How well do first-principles methods describe C6H12BO4N2Br (P1)?

### Volume
| source | value | notes |
|---|---|---|
| r2SCAN+rVV10 | 10.17 Å³/atom | calculated |
| lab | 10.85 Å³/atom | 293 K, diffraction |